Computed values

At the WC level, Ag3 Pt1 (space group No. 194) (initialized in the P63/mmc phase) shows a density of states within about 0.2 eV of the Fermi energy of 0.301 states/eV per atom. According to DFT-r2SCAN, Al4 As8 Ga3 In1 (space group No. 5) has a V/N of 23 Å³/atom. According to BEEF-vdW, Cl4 Mo1 (space group No. 65) has a density of states within about 0.4 eV of the Fermi energy of 0.555 states/eV per atom and a maximum atom-resolved spin moment of 1.601 μB. According to DFT-PBEsol, Hf1 O4 Si1 (space group No. 216) has a low-frequency dielectric constant of 4. Experimentally, Hf1 O4 Si1 (I41/amd) has a static permittivity of 9.71 (powder, LCR meter at 1 MHz). At the DFT (LDA) level, In4 Ni3 Pt1 Sr4 (space group No. 6) (remark: doubtful: it includes the strain energy of another functional's geometry) shows a formation enthalpy of -0.3 eV/atom. At the HISS level, Al5 Co1 Ni1 Ti4 (space group No. 6) ((010) plane strained biaxially by -2%) shows a density of states within about 0.4 eV of the Fermi energy of 0.325 states/eV per atom and a ⟨σ_∥⟩ (tension positive) of -6.175 GPa. At the HSEsol level, Cl4 Hf2 S1 Te3 (space group No. 8) shows a theoretical E_gap of 1.4 eV. At the DFT (LDA) level, face-centered cubic Ta shows a V/N of 18 Å³/atom. As measured, Ta (P-421m) has a volume of 18.34 Å³/atom (diffraction).